Calculated properties

Calculations on NiPtO₄ (P2/m) with rev-vdW-DF2 yield a V/N of 10.9 Å³/atom. With SevenNet-0 (machine-learned potential), we obtain for TiSi (Fm3̄m) a V/N of 16.6 Å³/atom. With PET-OMat-S (machine-learned potential), we obtain for MgZnSSe (P3m1) a V/N of 23.4 Å³/atom. Calculations on ordered InP₀.₆Sb₀.₄ (Cm) with GGA-PBEsol yield a V/N of 28.8 Å³/atom. Calculations on TiS₃ (P2₁/m) with DFT-LDA yield a V/N of 17.2 Å³/atom. When it is measured, the volume is 18.12 Å³/atom (293 K, diffraction). Calculations on Li₂Sr₂CTe (Pmn2₁) with MACE-MPA-0 (machine-learned potential) (remark: doubtful: it relaxed to a cell whose proportions differ from the given one's by over 8%) yield a V/N of 23.7 Å³/atom. With PBE+D3(BJ), we obtain for alpha-SnO (P4/nmm) a V/N of 17.5 Å³/atom. As measured, it has a volume of 17.46 Å³/atom (diffraction). With GGA-PBE, we obtain for K₂TlIn (F4̄3m) a V/N of 34.4 Å³/atom. Calculations on Al₃InP₂Sb₂ (Cm) with PET-MAD-S 1.6 (machine-learned potential) yield a V/N of 26.0 Å³/atom. Calculations on Ti₄N₄SO (Cm) with GGA-PBE yield a V/N of 17.2 Å³/atom. With GGA-PBEsol, we obtain for monoclinic ZnWO₄ a V/N of 11.0 Å³/atom. In the lab, it shows a volume of 11.07 Å³/atom (293 K, diffraction). With r²SCAN, we obtain for LuAl₃ (P6₃/mmc) a V/N of 18.4 Å³/atom.